* Zn3WN4 in Pmn21: HSE06@PBE calculated energy gap 3.92 eV; vs observed: band gap = 4.0 eV (powder, diffuse reflectance)
* HfSi3O8 in Immm, on the lattice of GeSi3O8: PBE0@PBE calculated energy gap 6.63 eV
* AuCuSn2 in P-3m1, -3% uniaxial strain along [0001]: optB88-vdW V/N 21.5 Å³ per atom
* rhombohedral diantimony triselenide: LDA K_0 49 GPa; vs observed: Sb2Se3 (Pnma): bulk modulus = 32.7 GPa (powder, pressure-volume equation of state)
* CdMg4O5 in I-4m2, -0.8% biaxial strain in the (001) plane: r2SCAN (remark: doubtful) direction-averaged hole mass m_h (harmonic mean) 1.621 m_e
* CuMnSb in I-4m2, tetragonal, uniaxial strain ε = +1% along [001]: PBEsol mean strain normal to the load axis -0.357 %
* CoPd2Ni in P3m1, trigonal: PET-OMat-S (machine-learned potential) (remark: without LO-TO splitting) highest-frequency Γ mode without LO–TO splitting 281 1/cm
* SrHfSb2S2 in P4mm, tetragonal: PBE calculated energy gap 0.00 eV